First-principles data

Compound & Space group & Case & Theory & Result & experimental value \\
\hline
delafossite CuGaO2 & R-3m & - & MACE-MPA-0 (machine-learned potential) & cell volume per atom 11.5 Å³ per atom & volume = 11.32 Å³/atom (diffraction) \\
wurtzite aluminum nitride & P6$_{3}$mc & under biaxial strain of -2% in the (0001) plane & DFT (PBEsol) & c$_{13}$ 114.4 GPa; c$_{33}$ 414.8 GPa; c$_{44}$ 103.5 GPa; strain-induced change in total energy 12.55 meV/atom; mean in-plane stress σ$_{∥}$ (positive = tensile) -9.862 GPa; Poisson's ratio (Voigt–Reuss–Hill average) 0.272 & unstrained AlN (hexagonal, P63mc): C44 = 118 GPa (single crystal, 298 K), Poisson's ratio = 0.25 (ceramic); unstrained AlN (wurtzite, P63mc): C13 = 99 GPa (298 K), C33 = 395 GPa \\